First-principles data

| Compound | Symmetry | Case | Theory | Remark | Volume [Å³/atom] | measured |
|---|---|---|---|---|---|---|
| orthorhombic SnZrHf2O8 | Pmm2, no. 25 | - | SevenNet-0 (machine-learned potential) | - | 11.6 | - |
| orthorhombic Al7PAs6 | Imm2, no. 44 | biaxial ε_∥ = +1%, (001) plane | PBE | - | 23.4 | - |
| cubic BaF2 | Fm-3m, no. 225 | biaxial ε_∥ = -1%, (110) plane | MACE-MPA-0 (machine-learned potential) | - | 20.6 | unstrained BaF2 (Fm-3m): volume 19.86 Å³/atom (diffraction) |
| Al2PAs | R3m | +1.5% biaxial strain in the (0001) plane | PET-OMat-S (machine-learned potential) | - | 22.7 | - |
| monoclinic Ga2PAs | Pm, no. 6 | biaxial ε_∥ = +2.4%, (010) plane | PBE | - | 23.4 | - |
| tetragonal Zn2CdO3 | I-4m2, no. 119 | biaxial ε_∥ = +0.75%, (001) plane | PET-MAD-S 1.6+D3(BJ) (machine-learned potential) | - | 13.0 | - |
| m-NbLaO4 | - | biaxial ε_∥ = -0.5%, (010) plane | PBEsol | - | 13.5 | unstrained NbLaO4 (C2/c): volume 13.85 Å³/atom (diffraction) |
| tetragonal SrCu2O2 | I4_1/amd, no. 141 | - | PBE | - | 15.2 | - |
| Dy3Co2Si2 | Pbcm | - | PBE | - | 18.8 | - |
| InGaAlP3 | P3m1 | - | r2SCAN | - | 22.1 | - |
| orthorhombic TiHfN2 | Pmmn, no. 59 | - | r2SCAN | - | 10.6 | - |
| trigonal Cd2CaSb2 | P-3m1, no. 164 | - | PBEsol | - | 27.9 | volume 28.44 Å³/atom (diffraction) |
| monoclinic Pb2SeTe | Pm, no. 6 | biaxial ε_∥ = +1.5%, (010) plane | r2SCAN | - | 33.0 | - |
| rock salt HfN | Fm-3m, no. 225 | biaxial ε_∥ = -3%, (001) plane | LDA | - | 10.6 | unstrained HfN (Fm-3m): volume 11.53 Å³/atom (diffraction) |
| tetragonal ReMnBa2Sb4 | I-4m2, no. 119 | +0.75% [110] uniaxial strain | SevenNet-0 (machine-learned potential) | - | 30.1 | - |
| m-HfO2 | - | biaxial ε_∥ = +0.75%, (001) plane | PET-MAD-S 1.6+D3(BJ) (machine-learned potential) | - | 11.6 | unstrained HfO2 (P21/c): volume 11.53 Å³/atom (diffraction) |
| LiTaF6 | R-3 | - | PBE | - | 15.7 | - |
| trigonal HgCdSeTe | P3m1, no. 156 | - | PET-OMat-S (machine-learned potential) | - | 33.6 | - |
| wurtzite SiGe | - | biaxial ε_∥ = -2.4%, (11-20) plane | PBEsol | - | 20.7 | - |
| tetragonal WSnO5 | I4mm, no. 107 | - | PW91 | - | 19.4 | - |
| cubic NiCo3Fe4 | Im-3m, no. 229 | -1% [111] uniaxial strain | PET-OMat-S (machine-learned potential) | - | 11.4 | - |
| tetragonal SnHgAg2Se4 | I-42m, no. 121 | - | PBEsol | - | 27.4 | SnHgAg2Se4 (Pmn21): volume 27.13 Å³/atom (diffraction) |
| W2Mo2SeTe7 | P3m1 | -1% biaxial strain in the (0001) plane | rev-vdW-DF2 | - | 24.6 | - |
| orthorhombic CrVO4 | Cmcm | -1% uniaxial strain along [001] | PBE | - | 11.8 | unstrained CrVO4 (Cmcm): volume 11.38 Å³/atom (diffraction) |
| orthorhombic FeCr3Zr2 | Amm2, no. 38 | - | PBE | - | 14.8 | - |
| trigonal In4NSb3 | P3m1, no. 156 | - | PET-OMat-S (machine-learned potential) | - | 31.2 | - |
| cubic GaFe3B | Pm-3m, no. 221 | FM spin arrangement | PBEsol | - | 10.8 | - |
| orthorhombic NiRu3GeSi2 | Pnma, no. 62 | - | PBE | - | 12.9 | - |
| trigonal YBr | P-3m1, no. 164 | - | r²SCAN+D3(BJ) | - | 30.6 | - |
| PtS2 | P-3m1 | +2% uniaxial strain along [1-100] | MACE-MPA-0+D3(BJ) (machine-learned potential) | doubtful: it relaxed to a cell whose proportions differ from the given one's by over 8% | 18.3 | unstrained PtS2 (P-3m1): volume 18.26 Å³/atom (diffraction) |
| rhombohedral CaBaF2Cl2 | R3m, no. 160 | - | SevenNet-l3i5 (machine-learned potential) | - | 25.1 | - |
| LiLu2Pt | Fm-3m | - | SevenNet-l3i5 (machine-learned potential) | - | 20.4 | - |